First-principles data

Task: estimate the DFT-r2SCAN result for dhcp Cu.
Answer: volume per atom 11.4 Å^3/atom
Measurements on Cu (Fm-3m) find a volume of 11.83 Å³/atom (diffraction).

Q: What does DFT-HSE06 give for Mg3ZnO4 [I-42m]?
A: The calculated direct gap E<sub>g</sub>,dir is 4.370 eV.

Task: estimate the revTPSS result for HgGa2Se4 [P-42m].
Answer: volume per atom 26.2 Å^3/atom

Q: What does HSE06+D3(BJ) give for ScOCl [Pmmn, orthorhombic]?
A: The calculated VBM–CBM gap is 6.01 eV.

Q: What does DFT-PBEsol give for rhombohedral V<sub>2</sub>O<sub>3</sub> (-1% isotropic strain within the (11-20) plane)?
A: The softest optical mode frequency at q = 0 (negative if unstable) is 222.7 cm-1.

Q: What does DFT-HSE06 give for NaLiS [P4<sub>2</sub>/mmc, tetragonal]?
A: The density is 1.743 g/cm3, the average nearest-neighbor distance ⟨d<sub>NN</sub>⟩ is 2.677 Å, the a-axis lattice constant is 4.373 Å, the lattice parameter c is 6.179 Å and the mean distance d<sub>avg</sub> of the 8 nearest atoms from the S site is 2.677 Å.

Task: estimate the DFT-r2SCAN result for Ru<sub>2</sub>Rh<sub>2</sub>Co [Immm, orthorhombic].
Answer: volume per atom 13.1 Å^3/atom

Task: estimate the DFT-HSE06 result for Si<sub>2</sub>CGe [P6<sub>3</sub>mc, hexagonal].
Answer: E<sub>form</sub> 0.39 eV/atom

Task: estimate the AK13 result for BaSn<sub>3</sub>O<sub>4</sub> [P-62c, hexagonal].
Answer: average ε<sub>∞</sub> 4.982 and direction-averaged n(0) 2.232

Task: estimate the DFT-r2SCAN result for Ca<sub>2</sub>YSe<sub>3</sub> [C2/m, monoclinic].
Answer: a-axis lattice constant 7.158 Å, unit-cell parameter b 12.46 Å, lattice parameter c 4.128 Å, density 4.483 g/cm3, average nearest-neighbor distance ⟨d<sub>NN</sub>⟩ 2.912 Å and mean bond length at the Y site for 6-fold coordination 2.908 Å

Q: What does optB88-vdW give for ZrTiHfS6 [Cm]?
A: The E<sub>form</sub> is -1.77 eV/atom.

Task: estimate the PBEsol+U result for MgVO<sub>2</sub> [C2/m, monoclinic] (+2% strain along [100], no Poisson relaxation).
Answer: largest local magnetic moment (spin contribution) 2.631 Bohr magnetons

Q: What does HSE12s give for ordered BeS<sub>0.5</sub>Se<sub>0.5</sub> [P-4m2, tetragonal] (at 2 gigapascals)?
A: The volume per atom is 15.2 Å^3/atom.

Q: What does GLLB-SC give for Ba<sub>2</sub>SeF<sub>2</sub> [I4/mmm, tetragonal]?
A: The CBM effective mass is 0.44 m_e.

Q: What does DFT-PBEsol give for Mg<sub>2</sub>CdHgTe<sub>4</sub> [P3m1, trigonal] (+1% isotropic strain within the (0001) plane)?
A: The strain energy per atom is 1.402 meV/atom and the avg. in-plane stress (+ = tension) is 0.659 GPa.

Q: What does PET-MAD-S 1.6 (machine-learned potential) give for Ag4Sn [C2/m] (remark: doubtful)?
A: The compression modulus is 76 GPa.